zircon-type LuVO₄, -0.5% axial strain in the [110] direction by DD-PBE0 -> theoretical minimum direct band gap 4.929 eV; vs experimental value: unstrained LuVO4 (I41/amd): band gap 3.79 eV (normal-incidence reflectance maximum)
KBa₂O₆Br in Fm3̄m by PBE0 -> theoretical minimum direct band gap 4.087 eV
Ag₂HgSiSeTe₃ in P1 by r²SCAN -> theoretical minimum direct band gap 0.436 eV
C₁₈H₁₆S₂ in P2₁/c by rVV10 -> theoretical minimum direct band gap 2.596 eV